DFT results

- O4 Sc2 Zn1 (R3m, rhombohedral), at 4 GPa: SOGGA11 volume per atom 12.3 Å3/atom
- LiScO2 (lithium scandate) (I-42d, tetragonal): r2SCAN static dielectric constant 7.8
- Mg1 Y2 Zn1 (Fm-3m, cubic): HSE06 bulk modulus K 50 GPa
- As1 Ca2 Cl1 Mg2 Se2 (Imm2, orthorhombic): r2SCAN volume per atom 23.6 Å3/atom
- tetragonal hafnia, -1.2% biaxial strain in the (100) plane: PBEsol (remark: without LO-TO splitting) highest-frequency Γ mode without LO–TO splitting 669 cm-1; vs lab value: unstrained HfO2 (P21/c): highest zone-centre phonon = 773 cm⁻¹ (Raman scattering)
- As1 Fe3 Ni3 Sb2 (P-6, hexagonal): HSE06 (remark: not the ground state; doubtful: the cell and its end members may not have kept one structure) mixing energy relative to FeNiAs and FeNiSb in the P-62m structure -11.36 meV atom⁻¹
- F6 Li1 Sr1 Zn1 (P312, trigonal), +1.5% biaxial strain in the (0001) plane: WC volume per atom 13.6 Å3/atom
- Ba2 O6 Pb1 Ti1 (Fm-3m, cubic): LDA average electron effective mass 0.38 m₀